First-principles data

| Compound | Symmetry | System | experiment | Method | Remark | Result |
|---|---|---|---|---|---|---|
| rhombohedral In6AlP7 | R3m, rhombohedral | - | - | DFT-PBEsol | doubtful | ε(0) 13.6 |
| InGa4As5 | Imm2 | - | - | DFT-PBEsol | without LO-TO splitting | highest Γ-point phonon frequency 261 cm^-1 |
| tetragonal Cs4BaSr3Bi4 | I-42m, tetragonal | +1.6% biaxial strain in (001), no Poisson relaxation | - | DFT-HSE06 | - | calculated minimum direct energy gap 1.175 eV; strain energy per atom 2.385 meV/atom; average of the two in-plane principal stresses (tension taken as positive) 0.443 GPa |
| triclinic BeAl2Te3Se | P1, triclinic | -1.5% [100] uniaxial strain | - | DFT-PBEsol | - | ε(0) 10.2 |
| orthorhombic Al3AsSb2 | Pmm2, orthorhombic | lattice parameters set to Ga3AsSb2 values | - | DFT-HSE06 | - | calculated minimum direct energy gap 1.335 eV |
| trigonal Ba3Sc2WO9 | P-3m1, trigonal | - | - | r2SCAN+D3(BJ) | - | V/N 13.9 Å³/atom |
| trigonal Pb2CdI6 | P-31m, trigonal | P = 3 GPa | - | rVV10 | - | calculated minimum direct energy gap 2.166 eV |
| rhombohedral K3Ag3As2 | R-3m, rhombohedral | - | - | DFT-r2SCAN | - | ε(0) 12.2 |
| monoclinic KHF | C2/m, monoclinic | - | - | PBEsol+D4 | - | V/N 16.9 Å³/atom |
| tetragonal Ti4AgZn | P4/mmm, tetragonal | - | - | MACE-MPA-0 (machine-learned potential) | doubtful: it relaxed to a cell whose proportions differ from the given one's by over 8%; without LO-TO splitting | highest Γ-point phonon frequency 265 cm^-1 |
| monoclinic K2NaTlI4 | P2/m, monoclinic | - | - | DFT-r2SCAN | - | electron effective mass m* 0.53 mₑ |
| monoclinic SnSi2 | C2/m, monoclinic | - | - | DFT-r2SCAN | without LO-TO splitting | highest Γ-point phonon frequency 497 cm^-1 |
| tetragonal NaLiH2 | P4/mmm, tetragonal | - | - | DFT (LDA) | - | ΔE_mix vs. Fm-3m LiH and Fm-3m NaH 65.65 meV/atom |
| rhombohedral In2Al5Sb4As3 | R3m, rhombohedral | - | - | DD-PBE0 | - | calculated bandgap energy 0.79 eV |
| monoclinic K2AuCuS2 | C2/m, monoclinic | - | - | r2SCAN+D4 | - | ε_∞ (isotropic average) 4.538; static refractive index n(0) averaged over directions 2.130 |
| Sc2ZnGeN4 | I-4 | +0.8% biaxial strain in the (110) plane | - | DFT-HSE06 | - | calculated minimum direct energy gap 4.123 eV |
| Hf2ZrTi3Al6 | C2/m | - | - | DFT-PBEsol | - | incompressibility 117 GPa |
| tetragonal YTaAs | I4/mmm, tetragonal | +2.25% (001) biaxial strain | - | HSEsol | - | V/N 20.4 Å³/atom |
| BaCaNiSbO6 | F-43m | - | - | TM | - | near-Fermi-level density of states (DOS, window half-width ≈ 0.4 eV) 0.167 states/eV per atom |
| rhombohedral Cs2FCl | R-3m, rhombohedral | - | - | DFT-HSE06 | - | formation energy -2.37 eV per atom |
| cubic MgYCu2 | Fm-3m, cubic | lattice parameters set to MgScCu2 values | - | TM | - | near-Fermi-level density of states (DOS, window half-width ≈ 0.2 eV) 0.749 states/eV per atom; average v_F 4.586 10⁵ m/s |
| monoclinic PdSnTe4 | C2/m, monoclinic | - | - | r2SCAN+D3(BJ) | - | V/N 28.5 Å³/atom |
| orthorhombic SiS2 | Fdd2, orthorhombic | - | SiS2 (I-42d): volume 21.34 Å³/atom (diffraction) | DFT-PBEsol | - | V/N 25.2 Å³/atom |
| B1 ScSe | - | - | - | r2SCAN-L | - | near-Fermi-level density of states (DOS, window half-width ≈ 0.2 eV) 0.645 states/eV per atom; average v_F 6.217 10⁵ m/s |
| tetragonal FrCs4HBr4 | I4/m, tetragonal | +3% [100] uniaxial strain | - | DFT-r2SCAN | without LO-TO splitting | highest Γ-point phonon frequency 396 cm^-1 |
| monoclinic MgPbSn2Te4 | P2/m, monoclinic | - | - | PET-OMAD-S (machine-learned potential) | - | incompressibility 42 GPa |
| rhombohedral SnGe2C5 | R3m, rhombohedral | - | - | DFT-r2SCAN | - | D_calc 5.735 g/cc; average nearest-neighbor distance ⟨d_NN⟩ 1.756 angstrom; a-axis length 3.198 angstrom; c 31.79 angstrom; average distance from the C site to its 4 nearest neighbors 1.895 angstrom |
| TlSbF6 | C2/m | - | - | DFT-PBEsol | - | D_calc 3.648 g/cc; average nearest-neighbor distance ⟨d_NN⟩ 2.015 angstrom; a-axis length 11.34 angstrom; b-axis length 6.597 angstrom; c 6.553 angstrom; cell angle beta (conventional cell) 125.2 ° |
| triclinic Ge4AsP3Se4 | P1, triclinic | - | - | HSE06+D3(BJ) | - | formation energy -0.11 eV per atom |
| CoAsTe | Pmn21 | - | - | r2SCAN-L | - | V/N 18.7 Å³/atom |
| cubic NbCo4Ag | F-43m, cubic | - | - | DFT-r2SCAN | doubtful | formation energy 0.05 eV per atom |
| tetragonal AuInSb2 | P4mm, tetragonal | - | - | DFT-r2SCAN | - | D_calc 9.490 g/cc; average nearest-neighbor distance ⟨d_NN⟩ 3.081 angstrom; a-axis length 3.494 angstrom; c 7.961 angstrom; first-shell ⟨d⟩ at the Sb site 3.333 angstrom |